Computed values

DSH run on thortveitite-type In2Ge2O7 (C2/m), Si substituting for Ge, 16.7% Si finished: calculated max. energy gap near E_F = 5.522 eV, calculated occupied-unoccupied gap = 5.522 eV [measured: undoped In2Ge2O7 (C2/m): band gap = 4.43 eV]
PBEsol+D3(BJ) run on ordered In0.6Al0.4N (R-3m, No. 166), point defect In_Al^{×}, 70-atom cell finished: calculated max. energy gap near E_F = 1.396 eV, calculated occupied-unoccupied gap = 1.396 eV [measured: In0.6Al0.4N (alloy, P63mc): optical gap = 2.3 eV (film, 298 K, apparent gap, high residual carrier concentration, optical transmittance)]
r²SCAN+SOC run on γ-Ba4Ta2O9 (P63/m, No. 176), point defect Ge_O (5-fold site), 1 in 18 finished: calculated max. energy gap near E_F = 2.030 eV, calculated occupied-unoccupied gap = 0.934 eV
DFT (PBEsol) run on zircon-type lanthanum vanadate finished: calculated max. energy gap near E_F = 3.043 eV, calculated occupied-unoccupied gap = 3.043 eV [measured: LaVO4 (monoclinic monazite, P21/c): band gap = 3.5 eV (powder)]
HSE06+D3(BJ) run on PtBr2I2 (P-1, No. 2), point defect Ga_Pt, 1 in 6 finished: calculated max. energy gap near E_F = 1.386 eV, calculated occupied-unoccupied gap = 0.000 eV
hybrid DFT (HSE06) run on Ga3Al4As6Sb (Imm2, No. 44), point defect Ga_Al^{×} (site 1 of 4), 28-atom cell finished: calculated max. energy gap near E_F = 1.504 eV, calculated occupied-unoccupied gap = 1.504 eV
hybrid DFT (HSE06) run on Rb2NaP (P63/mmc, No. 194), point defect V_Na^{×}, 32-atom cell finished: calculated max. energy gap near E_F = 0.388 eV, calculated occupied-unoccupied gap = 0.000 eV, net spin magnetic moment per cell = 1 Bohr magnetons, largest atomic spin magnetic moment = 0.143 Bohr magnetons
HISS run on wolframite-type scandium niobate, point defect Si_O (next to 2 Nb and 1 Sc), 6.25% Si finished: calculated max. energy gap near E_F = 3.163 eV, calculated occupied-unoccupied gap = 2.055 eV [measured: ScNbO4 (P2/c): optical gap = 4.8 eV (from a fit with excitons, not a Tauc plot, at room temperature, by diffuse reflectance, on a powder)]